First-principles data

Within AM05, MnRhCoGe (space group F-43m, No. 216) (+2% axial strain in the [111] direction) is found to have a density of electronic states g(E) within roughly 0.2 eV on either side of the Fermi level of 0.308 states/eV per atom, an avg. Fermi velocity vF of 5.394 10⁵ m/s, a DOS spin polarization near EF of 73.58 % and a maximum site-projected spin moment of 3.261 μ_B.

Within DFT (LDA), Ga₃BN₂Sb₂ (space group Pm, No. 6) is found to have a density of electronic states g(E) within roughly 0.2 eV on either side of the Fermi level of 0.244 states/eV per atom.

Ba₃N₂ (barium nitride) (space group P-3m1, No. 164) was studied in DFT-PBEsol, where its density of electronic states g(E) within roughly 0.2 eV on either side of the Fermi level equals 0.604 states/eV per atom.

Within vdW-DF-C09, Ti₄WC₂N₃ (space group R3m, No. 160) is found to have a density of electronic states g(E) within roughly 0.2 eV on either side of the Fermi level of 0.401 states/eV per atom.

Within DFT-PBEsol, ordered Y₂Si₂.₅Ge₀.₅ (space group C2/m, No. 12) (+1% strain along the [001] axis, no transverse cell relaxation) is found to have a density of electronic states g(E) within roughly 0.2 eV on either side of the Fermi level of 0.275 states/eV per atom, an E_strain of 0.880 meV atom⁻¹ and a uniaxial tensile stress (negative in compression) of 1.470 GPa.

CoCu₂In₃ (space group P-3m1, No. 164) was studied in DFT-PBEsol, where its density of electronic states g(E) within roughly 0.2 eV on either side of the Fermi level equals 0.371 states/eV per atom, its GH equals 33.08 GPa, its aggregate Young's modulus Y (VRH) equals 90.70 GPa, its C11 equals 178.5 GPa, its C12 equals 97.60 GPa and its C13 equals 80.82 GPa.

Within hybrid DFT (HSE06), Nb₄GaC₂ (space group R-3m, No. 166) (-1% axial strain in the [11-20] direction) is found to have a density of electronic states g(E) within roughly 0.2 eV on either side of the Fermi level of 0.362 states/eV per atom.

CuNiO₂ (space group I4₁22, No. 98) was studied in DFT (r2SCAN), where its density of electronic states g(E) within roughly 0.2 eV on either side of the Fermi level equals 0.642 states/eV per atom.

NbWRuNi₅ (space group Pmm2, No. 25) (-3% biaxial strain in (001), no Poisson relaxation) was studied in DFT-PBEsol, where its density of electronic states g(E) within roughly 0.2 eV on either side of the Fermi level equals 1.155 states/eV per atom, its E_strain equals 42.24 meV atom⁻¹ and its half-trace of the in-plane stress tensor (compression negative) equals -19.58 GPa.

Within DFT (LDA), NbSn2S6 (space group R-3) is found to have a density of electronic states g(E) within roughly 0.2 eV on either side of the Fermi level of 0.274 states/eV per atom.

Within hybrid DFT (HSE06), MnFeZn₄ (space group Immm, No. 71) (+3.38% shear deformation between [100] and [001]) is found to have a density of electronic states g(E) within roughly 0.2 eV on either side of the Fermi level of 0.225 states/eV per atom, a DOS spin polarization near EF of -28.75 % and a maximum site-projected spin moment of 4.017 μ_B.

Sc₅Fe₄Cu (space group P4/mmm, No. 123) was studied in hybrid DFT (HSE06) (remark: doubtful: the cell isn't fully relaxed), where its density of electronic states g(E) within roughly 0.2 eV on either side of the Fermi level equals 0.641 states/eV per atom, its DOS spin polarization near EF equals -14.35 % and its maximum site-projected spin moment equals 3.241 μ_B.

CuAl₃ (space group Pm-3m, No. 221) was studied in SCAN, where its density of electronic states g(E) within roughly 0.2 eV on either side of the Fermi level equals 0.367 states/eV per atom and its avg. Fermi velocity vF equals 12.30 10⁵ m/s.

Within DFT-PBEsol, Ti2Ni3 (space group Cmcm) is found to have a density of electronic states g(E) within roughly 0.2 eV on either side of the Fermi level of 0.724 states/eV per atom.

Sn2Pb7Si (space group Cm) was studied in DFT (r2SCAN), where its density of electronic states g(E) within roughly 0.2 eV on either side of the Fermi level equals 0.200 states/eV per atom.

Within r²SCAN+SOC, V₅Pb (space group Cmmm, No. 65) is found to have a density of electronic states g(E) within roughly 0.2 eV on either side of the Fermi level of 0.859 states/eV per atom.

ScPd2Ga4 (space group R-3m) was studied in hybrid DFT (HSE06), where its density of electronic states g(E) within roughly 0.2 eV on either side of the Fermi level equals 0.270 states/eV per atom, its GH equals 34.90 GPa, its aggregate Young's modulus Y (VRH) equals 94.55 GPa, its C11 equals 178.7 GPa, its C12 equals 93.90 GPa and its C13 equals 70.37 GPa.

Within HSE03, Mo₂Co₅Rh (space group Amm2, No. 38) (+3% biaxial strain in (010), no Poisson relaxation) is found to have a density of electronic states g(E) within roughly 0.2 eV on either side of the Fermi level of 0.532 states/eV per atom, a DOS spin polarization near EF of 11.82 % and a maximum site-projected spin moment of 1.916 μ_B.

Ni3Ga (space group I4/mmm) was studied in r²SCAN+rVV10 (remark: doubtful: the average over energy may be far from the value at the Fermi level itself, and can even change the other way), where its density of electronic states g(E) within roughly 0.2 eV on either side of the Fermi level equals 1.310 states/eV per atom.

Au₂GaSn₂ (space group Cmc2₁, No. 36) (+2.4% strain along the [010] axis, no transverse cell relaxation) was studied in DFT-PBEsol, where its density of electronic states g(E) within roughly 0.2 eV on either side of the Fermi level equals 0.258 states/eV per atom, its E_strain equals 4.632 meV atom⁻¹ and its uniaxial tensile stress (negative in compression) equals 2.509 GPa.

Within hybrid DFT (HSE06), ordered Zr₀.₅Ti₀.₅Se₁.₅Te₀.₅ (space group Cm, No. 8) (at a pressure of 3 GPa) is found to have a density of electronic states g(E) within roughly 0.2 eV on either side of the Fermi level of 0.080 states/eV per atom.

Within DFT (r2SCAN), Au₆Al (space group R-3, No. 148) (at a pressure of 20 GPa) is found to have a density of electronic states g(E) within roughly 0.2 eV on either side of the Fermi level of 0.277 states/eV per atom.

PdGe₄ (space group Ccce, No. 68) was studied in DFT (r2SCAN) (remark: doubtful), where its density of electronic states g(E) within roughly 0.2 eV on either side of the Fermi level equals 0.308 states/eV per atom.

Co7Cu (space group Fm-3m) was studied in DFT (r2SCAN), where its density of electronic states g(E) within roughly 0.2 eV on either side of the Fermi level equals 0.888 states/eV per atom, its DOS spin polarization near EF equals -68.57 %, its C11 equals 199.5 GPa, its C12 equals 204.8 GPa, its C44 equals 141.3 GPa and its maximum site-projected spin moment equals 1.896 μ_B.

Within DFT (LDA), Pt2NbS6 (space group C2/m) is found to have a density of electronic states g(E) within roughly 0.2 eV on either side of the Fermi level of 0.597 states/eV per atom.

Ti₃Cu₄ (space group I4/mmm, No. 139) (+2.4% biaxial strain in (001), no Poisson relaxation) was studied in DFT (LDA), where its density of electronic states g(E) within roughly 0.2 eV on either side of the Fermi level equals 0.618 states/eV per atom, its DOS spin polarization near EF equals 0.94 % and its maximum site-projected spin moment equals 0.207 μ_B. As measured, unstrained Ti3Cu4 (I4/mmm) has an ordered moment of 0.17 μB (single crystal, for Ti, 5 K, single-crystal neutron diffraction).

TaRhAl5 (space group P4/mmm) was studied in hybrid DFT (HSE06), where its density of electronic states g(E) within roughly 0.2 eV on either side of the Fermi level equals 0.315 states/eV per atom.

Within rev-vdW-DF2, HfTi₂Se₆ (space group C2/m, No. 12) is found to have a density of electronic states g(E) within roughly 0.2 eV on either side of the Fermi level of 0.245 states/eV per atom.

NbV₃CN₃ (space group P3m1, No. 156) was studied in OFR2, where its density of electronic states g(E) within roughly 0.2 eV on either side of the Fermi level equals 0.440 states/eV per atom, its DOS spin polarization near EF equals -19.66 % and its maximum site-projected spin moment equals 0.813 μ_B.

Within LAK, AgKIn₂O₂ (space group Cm, No. 8) is found to have a density of electronic states g(E) within roughly 0.2 eV on either side of the Fermi level of 0.260 states/eV per atom.

Within hybrid DFT (HSE06), CdSnBi2 (space group Fm-3m) (at 3 GPa) is found to have a density of electronic states g(E) within roughly 0.2 eV on either side of the Fermi level of 0.496 states/eV per atom and an avg. Fermi velocity vF of 9.941 10⁵ m/s.

B1 zinc sulfide was studied in DFT (LDA), where its density of electronic states g(E) within roughly 0.2 eV on either side of the Fermi level equals 0.276 states/eV per atom and its avg. Fermi velocity vF equals 3.606 10⁵ m/s.